Computed values

cubic HgKCl3 (space group Pm-3m) | r2SCAN | lattice constant a: 5.276 Å | density: 3.912 g/cm³ | mean distance to the nearest neighbour: 2.857 Å
gallium antimonide (GaSb), +0.8% biaxial strain parallel to (110) | revPBE | energy relative to the unstrained cell: 0.825 meV/atom
orthorhombic Ni2Mn2N (space group Cmmm), under 12 GPa pressure | PBE | longest distance from Ni to its first shell of neighbours: 1.899 Å | change in volume: -5.640 %
cubic BiLiCs2Br6 (space group Fm-3m), uniaxially strained by -1% along [111] | MACE-MPA-0 (machine-learned potential) | volume: 36.6 Å³/atom
orthorhombic Ru2LaNaO6 (space group Amm2) | MACE-MPA-0 (machine-learned potential) | bulk modulus: 137 GPa
TaVO4 (space group Cmmm) | PBE | volume: 11.3 Å³/atom
monoclinic W2MnTlO8 (space group P2/c) | r2SCAN | net magnetic moment: 0.35 μB/atom
rhombohedral BePbS2 (space group R-3m) | PBEsol | lowest optical phonon at the zone centre (negative if imaginary): -87.60 cm⁻¹
monoclinic GaIn3Se4 (space group Cm), uniaxially strained by +2.4% along [010] | HSE06@PBE | theoretical smallest direct gap: 0.623 eV
hexagonal close-packed zirconium, uniaxially strained by -1% along [11-20] | PBE | mean transverse strain: 0.287 %
monoclinic trititanium pentoxide (Ti3O5) (space group C2/m) | r2SCAN | theoretical band gap: 0.00 eV; vs observed: band gap = 0.3 eV (single crystal, 295 K, onset of optical conductivity from polarized reflectivity)
rhombohedral AlY3O6 (space group R3) | SevenNet-0 (machine-learned potential) | volume: 13.1 Å³/atom